DFT results

| formula | symmetry | system | method | remark | ionization potential [eV] | experiment |
|---|---|---|---|---|---|---|
| zirconium selenide (ZrSe2) | Pca2_1 | (100)-oriented surface, 10.0 Å film | PBEsol | - | 4.1 | ZrSe2 (P-3m1): ionisation energy = 6.12 eV (single crystal, (001) face, photoemission) |
| MgZnF4 | Cmmm | (100) surface, 13.4 Å film | PBE | - | 9.0 | - |
| ilmenite-type MgSiO3 | - | (0001)-oriented surface, 13.7 Å film | HSE06@PBE | - | 6.3 | - |
| W2Mo2S5Se3 | Cm | two-dimensional structure, 2 layers | HSE06@PBE | doubtful | 4.8 | - |
| Al5PAs3Sb | R3m | (11-20)-oriented surface, 8.1 Å film | PBEsol | - | 5.2 | - |
| ordered InAs0.5Sb0.5 | P3m1 | (11-20)-oriented surface, 6.7 Å film | PBEsol | - | 5.0 | - |
| ordered Mg0.5Zn0.5Se | P3m1 | (11-20)-oriented surface, 4.1 Å film | PBE | - | 6.2 | - |
| SnBiSbTe4 | R3m | two-dimensional structure, 2 layers | optB88-vdW | doubtful | 5.0 | - |
| monoclinic HfO2 | P21/c | (001) surface, 10.3 Å film | PBEsol | - | 7.1 | - |
| Na2ZnGeO4 | C222_1 | (110)-oriented surface, 10.9 Å film | PBEsol+D3 | - | 5.5 | - |
| CdSe2O5 | C2/c | (001)-oriented surface, 13.1 Å film | PBEsol+D3 | - | 6.6 | - |
| Ga3PSb2 | Imm2 | (010)-oriented surface, 12.7 Å film | PBEsol | - | 4.6 | - |
| Mg5Zn2O7 | C2/m | (100) surface, 9.4 Å film | r²SCAN | - | 4.8 | - |
| yttrium scandium niobium oxide (Y2ScNbO7) | Cm | (010)-oriented surface, 4.8 Å film | PBE | - | 5.0 | - |
| rutile (TiO2) | - | (100)-oriented surface, 4.6 Å film | LDA | - | 8.3 | TiO2 (P42/mnm): ionisation energy = 8.2 eV ((110) face) |
| AlAs | - | (110) film, about 14 Å thick, with P for the outermost As | PBE+D3(BJ) | - | 5.3 | - |
| scandium oxide (Sc2O3) | P-3m1 | (0001)-oriented surface, 11.1 Å film | HSE06 | - | 8.0 | - |
| InGa4P3As2 | Cm | (010)-oriented surface, 7.9 Å film | PBEsol | - | 5.1 | - |
| YSc2InN4 | I-4m2 | (100) surface, 11.6 Å film | revTPSS | - | 3.6 | - |
| B3 MgO | - | (110)-oriented surface, 11.4 Å film | HSE06+D3(BJ) | - | 6.6 | MgO (Fm-3m): ionisation energy = 6.7 eV (MIES) |
| antifluorite Rb2Se | Fm-3m | (110)-oriented surface, 17.2 Å film | r²SCAN | - | 3.5 | - |
| hexagonal diamond Si | P63/mmc | (0001) surface, 12.7 Å film, hydrogen-capped | SCAN | - | 4.8 | - |
| sapphire (Al2O3) | - | (10-11)-oriented surface, 9.9 Å film | r²SCAN+D3(BJ) | - | 7.4 | - |
| PbSnI6 | R3 | sheet, 1 layer | PBE+D3 | - | 6.1 | - |
| titanium tin sulfide (TiSnS4) | - | two-dimensional structure | HSE06 | - | 7.0 | - |
| Li6TeO6 | R-3 | (10-11) surface, 10.0 Å film | PBEsol | - | 5.0 | - |
| monoclinic Ag2CO3 | - | (001)-oriented surface, 14.8 Å film | HSE06@PBE | - | 7.3 | - |
| BiSb3Se6 | - | neutral selenium vacancy (site 1 of 6) in a sheet, 20-atom cell | r²SCAN | - | 5.0 | - |
| zinc-blende GaAs | - | (110)-oriented surface, 10.2 Å film | PBEsol | - | 4.9 | ionisation energy = 5.48 eV (single crystal, (110) face, 1x1 surface) |
| ordered Mg0.5Cd0.5Te | I-42d | (110)-oriented surface, 6.9 Å film | LDA | - | 5.7 | - |
| TiSeTe | - | two-dimensional structure | PBE | doubtful | 5.3 | - |
| cadmium mercury zinc sulfide (CdHgZn2S4) | Cm | (010)-oriented surface, 5.9 Å film | PBE | - | 5.8 | - |